Task: estimate the HSE06@PBE result for SnGe3Si2N8 (Pm) (-1.5% uniaxial deformation along [100]).
Answer: computed lowest direct bandgap 3.616 eV

Q: What does PBE0 give for Mg3Cd3P4 (P-42m)?
A: The computed lowest direct bandgap is 1.939 eV.

Task: estimate the WC result for HfSiO4 (R-3m).
Answer: computed lowest direct bandgap 1.645 eV

Q: What does rev-vdW-DF2 give for ScBN2 (Pmmn) (using the AlBN2 cell parameters)?
A: The computed lowest direct bandgap is 1.119 eV.

Task: estimate the DFT-HSE06 result for a sheet of Cd2PI.
Answer: computed lowest direct bandgap 1.344 eV

Measurements on MgZnO2 (alloy, P63mc) find a band gap of 4.5 eV (film).
Task: estimate the HSE06@PBE result for MgZnO2 (P-4m2) (+1.5% biaxial strain in the (001) plane, other dimensions held).
Answer: computed lowest direct bandgap 3.483 eV

Task: estimate the GW (G0W0@PBEsol) result for AlGaB2N4 (Amm2).
Answer: computed lowest direct bandgap 4.554 eV

Q: What does DFT-HSE06 give for Al2GaInP4 (R3m)?
A: The computed lowest direct bandgap is 2.224 eV.